According to r2SCAN, Co2AgS4 (space group Fd-3m) (at 5 GPa) has a cell parameter a of 9.569 Å, a ρ of 5.366 g/cm3, a nearest-neighbor distance averaged over all atoms of 2.253 Å, a shortest S–X distance (X in the first shell) of 2.234 Å, a longest S bond length in the first coordination shell of 2.368 Å and a volumetric strain of -3.965 %.
At the r2SCAN level, BaSrAu3 (space group Amm2) (at 2 GPa) shows a cell parameter a of 4.666 Å, a b of 4.118 Å, a unit-cell parameter c of 29.05 Å, a ρ of 9.709 g/cm3, a nearest-neighbor distance averaged over all atoms of 2.987 Å and a shortest Au–X distance (X in the first shell) of 2.694 Å.
At the HSE06+D3 level, C7H3F2As (space group P21/m) (at 4 GPa) shows a cell parameter a of 3.560 Å, a b of 7.245 Å, a unit-cell parameter c of 10.98 Å, a ρ of 2.350 g/cm3, a nearest-neighbor distance averaged over all atoms of 1.252 Å and a shortest As–X distance (X in the first shell) of 1.651 Å.
At the r2SCAN level, NaLiSn4Cl10 (space group I422) (at 4 GPa) shows a cell parameter a of 7.504 Å, a unit-cell parameter c of 12.87 Å, a ρ of 3.939 g/cm3, a nearest-neighbor distance averaged over all atoms of 2.691 Å, a shortest Li–X distance (X in the first shell) of 2.932 Å and a longest Li bond length in the first coordination shell of 2.932 Å.
According to r2SCAN, Ti3InN2 (space group P63/mmc) (at 16 GPa) has a cell parameter a of 2.980 Å, a unit-cell parameter c of 18.41 Å, a ρ of 6.717 g/cm3, a nearest-neighbor distance averaged over all atoms of 2.185 Å and an average distance from the Ti site to its first coordination shell of 2.071 Å.
According to HSE06+D3, Zr2TiS3Se3 (space group R3) (+1% uniaxial strain parallel to [11-20]) has a cell parameter a of 6.304 Å, a unit-cell parameter c of 18.31 Å, a ρ of 4.429 g/cm3, a nearest-neighbor distance averaged over all atoms of 2.504 Å, a shortest S–X distance (X in the first shell) of 2.447 Å and a longest S bond length in the first coordination shell of 2.543 Å.
At the r2SCAN+D3(BJ) level, C7H4Cl2O (space group P21) (at 2 GPa) shows a cell parameter a of 3.559 Å, a b of 14.61 Å, a unit-cell parameter c of 5.886 Å, a ρ of 1.904 g/cm3, a nearest-neighbor distance averaged over all atoms of 1.250 Å and a shortest Cl–X distance (X in the first shell) of 1.716 Å. Experiment gives C7H4Cl2O (P21) a = 3.809, b = 14.889, c = 6.201 Å (single crystal, 120 K, single-crystal X-ray diffraction, on the paper's own axes).
At the PBEsol level, InAl5Sb6 (space group Pm) (-1% (001) biaxial strain) shows a cell parameter a of 7.545 Å, a b of 4.362 Å, a unit-cell parameter c of 10.84 Å, a ρ of 4.565 g/cm3, a nearest-neighbor distance averaged over all atoms of 2.666 Å and a shortest Sb–X distance (X in the first shell) of 2.633 Å.
According to r2SCAN, La4GeSi3 (space group Pmm2) (-0.75% (001) biaxial strain) has a cell parameter a of 3.995 Å, a b of 4.576 Å, a unit-cell parameter c of 11.35 Å, a ρ of 5.705 g/cm3, a nearest-neighbor distance averaged over all atoms of 2.845 Å and a shortest La–X distance (X in the first shell) of 3.139 Å.
According to HSE06, Ba3SrGe2O8 (space group Amm2) has a cell parameter a of 5.582 Å, a b of 5.582 Å, a unit-cell parameter c of 12.90 Å, a ρ of 6.388 g/cm3, a nearest-neighbor distance averaged over all atoms of 2.129 Å and a shortest O–X distance (X in the first shell) of 1.855 Å.
According to PBEsol, CuS2F (space group C2221) (remark: doubtful) has a cell parameter a of 6.330 Å and a unit-cell parameter c of 5.224 Å.
According to HSE06+D3, CFN (space group I4mm) (at 4 GPa) has a cell parameter a of 3.931 Å, a unit-cell parameter c of 5.137 Å, a ρ of 1.884 g/cm3, a nearest-neighbor distance averaged over all atoms of 1.184 Å and an average distance from the F site to its first coordination shell of 1.250 Å.